Simulation summary

Calculations on rhombohedral Cd4HgTe5 (space group R3m) (+0.8% biaxial strain in the (0001) plane) with PBEsol yield a cell volume per atom of 34.6 Å³ per atom.
Calculations on tetragonal NiRu (space group P4/mmm) with LDA yield a cell volume per atom of 11.6 Å³ per atom.
With PBEsol, we obtain for SrCaTi2O6 (space group Cmcm) (+2% biaxial strain in the (001) plane) a cell volume per atom of 11.9 Å³ per atom.
With PBEsol, we obtain for trigonal CdHgSSe (space group P3m1) a cell volume per atom of 26.9 Å³ per atom.
Calculations on SiO2 (space group P6222) (+1% biaxial strain in the (11-20) plane) with r²SCAN yield a cell volume per atom of 13.8 Å³ per atom. Measurements on unstrained SiO2 (P6222) find a volume of 13.23 Å³/atom (diffraction).
Calculations on tetragonal CoNi2Al6 (space group I4/mmm) with PW91 yield a cell volume per atom of 15.2 Å³ per atom.
Calculations on BaNiO3-type barium titanium trisulfide (at 4.5 GPa) with PBE yield a cell volume per atom of 21.4 Å³ per atom. Experiment gives BaTiS3 (P63/mmc) at ambient pressure a volume of 22.92 Å³/atom (diffraction).
Calculations on orthorhombic Si3GeSn2 (space group Imm2) (-2% biaxial strain in the (001) plane) with r²SCAN yield a cell volume per atom of 24.3 Å³ per atom.
With PET-OMat-S (machine-learned potential), we obtain for monoclinic TiSi3O8 (space group C2/m) a cell volume per atom of 8.7 Å³ per atom.
Calculations on CrB (space group Pnma) with LDA yield a cell volume per atom of 8.0 Å³ per atom. Experiment gives CrB (Cmcm) a volume of 8.55 Å³/atom (diffraction).
With rev-vdW-DF2, we obtain for trigonal SnTiTe4 (space group P-3m1) (at 4.5 GPa) a cell volume per atom of 26.6 Å³ per atom.
With PBE, we obtain for tetragonal SnZrGe2 (space group P-4m2) a cell volume per atom of 30.0 Å³ per atom.
With rev-vdW-DF2, we obtain for Cd2AsPTe6 (space group Cm) (+0.75% uniaxial strain along [010]) a cell volume per atom of 32.9 Å³ per atom.
Calculations on orthorhombic TiWRu2 (space group Pmma) with PBE yield a cell volume per atom of 14.8 Å³ per atom.
With MACE-MPA-0 (machine-learned potential), we obtain for rhombohedral Co2CrFe3O8 (space group R-3m) a cell volume per atom of 11.2 Å³ per atom.
Calculations on 2H-SnS2 (space group P-3m1) (-1.6% biaxial strain in the (0001) plane) with r²SCAN+D3(BJ) yield a cell volume per atom of 22.5 Å³ per atom.